Calculated properties

| crystal | symmetry | case | expt. | functional | remark | result |
|---|---|---|---|---|---|---|
| SnGe3 | R3m | (11-20) surface, 8.3 Å film, hydrogen-capped | - | RPBE | doubtful: it includes the strain energy of another functional's geometry | surface energy referenced to the bulk and molecular H2 0.343 J m-2 |
| zinc-blende AlN | - | (110) face, film thickness 14.0 Å | AlN (P63mc): ionisation energy = 9.5 eV (air-exposed epitaxial film, unchanged after sputter and anneal, synchrotron ARUPS) | WC | - | ionization energy 5.68 eV |
| SnSi5Ge3C3 | Pm | - | - | DFT-PBEsol | - | density of states within about 0.4 eV of the Fermi energy 0.101 states/eV per atom; Voigt–Reuss–Hill shear modulus 61.05 GPa; VRH Young's modulus 153.0 GPa; maximum zone-centre phonon frequency ω_max of the modelled cell 789.8 cm⁻¹ |
| PtAs | P6_3/mmc | (11-20) face, film thickness 7.8 Å | - | r2SCAN+rVV10 | doubtful: it includes the strain energy of another functional's geometry | specific surface energy 0.71 J m-2 |
| Ru2CoCuAl8 | P4/mmm | N_i⁰ defect, supercell of 24 atoms | - | DFT-PBE | - | density of states within about 0.4 eV of the Fermi energy 0.341 states/eV per atom |
| ordered In0.5Ga0.5P0.5As0.5 | Pmm2 | Sn_In defect, doped at 1 in 8, biaxially strained by -1% in the (001) plane (tetragonal {001}) | - | DFT-PBE | - | unit-cell edge length a 4.070 Å; lattice parameter b 4.097 Å; unit cell dimension c 5.978 Å; average distance from the dopant site to its 4 nearest neighbors 2.615 Å; volume change per atom 0.682 % |
| CdZnSiO4 | I2_12_12_1 | - | - | DFT-PBEsol | - | unit-cell edge length a 6.713 Å; lattice parameter b 7.040 Å; unit cell dimension c 7.425 Å |
| AlBNAs | P-6m2 | - | - | HSE06@PBE | - | calculated electronic band gap 1.03 eV |
| CoPdGe | P4/nmm | - | - | DFT-PBEsol | - | density of states within about 0.2 eV of the Fermi energy 0.972 states/eV per atom; spin polarisation of the electronic states near the Fermi level -57.92 %; largest local magnetic moment (spin contribution) 0.513 μ_B |
| FeCo4 | Immm | (001) face, film thickness 12.6 Å | - | vdW-DF-cx | doubtful: it includes the strain energy of another functional's geometry | specific surface energy 3.22 J m-2 |
| Lu4ScGaAl2O12 | R3 | - | - | rev-vdW-DF2 | doubtful: it includes the strain energy of another functional's geometry | formation energy from the elements -3.40 eV per atom |
| MnPdGe | P-62m | (10-10) surface, 10.0 Å film | - | DFT-PBE | - | magnetic moment 1.15 μB/atom |
| rock-salt MgO | - | (001) face, film thickness 8.3 Å | MgO (Fm-3m): electron affinity = 1 eV | PW91 | - | E_vac − E_CBM 1.73 eV |
| ZrCrCN | P3m1 | (11-20) face, film thickness 6.0 Å | - | DFT-PBEsol | - | E_vac − E_F 3.09 eV |
| LiCl | I4/mmm | - | LiCl (Fm-3m): volume = 17.00 Å³/atom (diffraction) | PET-OMat-S (machine-learned potential) | - | atomic volume 17.0 A^3/atom |
| ordered Ga1.5Al0.5O3 | R3 | Vac_Ga⁰ defect (site 2 of 3), 40-atom simulation cell, with respect to the elemental phases | - | DFT-PBEsol | - | defect formation enthalpy ΔH_f 9.25 eV |
| CoAg | R-3m | (11-20) face, film thickness 6.7 Å | - | EAM (force field) | - | specific surface energy 1.33 J m-2 |
| zinc-blende BP | F-43m | (110) face, film thickness 20.8 Å | - | r2SCAN+D3(BJ) | - | ionization energy 5.66 eV |
| ZrCuSiAs | P4/nmm | (100) face, film thickness 7.3 Å | - | DFT-PBE | - | specific surface energy 1.55 J m-2 |
| Mg3Au | P-3c1 | (0001) face, film thickness 4.3 Å | - | PET-OMat-S (machine-learned potential) | - | specific surface energy 0.74 J m-2 |
| ordered WS1.5Te0.5 | Imm2 | Vac_W⁰ defect (site 3 of 3), 24-atom simulation cell, with respect to the elemental phases | - | PBE+D3(BJ) | - | defect formation enthalpy ΔH_f 6.07 eV |
| ordered PbS0.5Se0.5 | R-3m | (11-20) face, film thickness 8.5 Å | - | DFT-PBEsol | - | E_vac − E_CBM 3.52 eV |
| beta-Si3N4 | - | - | a = 7.595, c = 2.902 Å (β, X-ray diffraction) | DFT-PBE | - | unit-cell edge length a 7.665 Å; unit cell dimension c 2.927 Å |
| In2GaSb3 | Imm2 | - | - | PET-MAD-S 1.6 (machine-learned potential) | - | formation energy from the elements -0.23 eV per atom |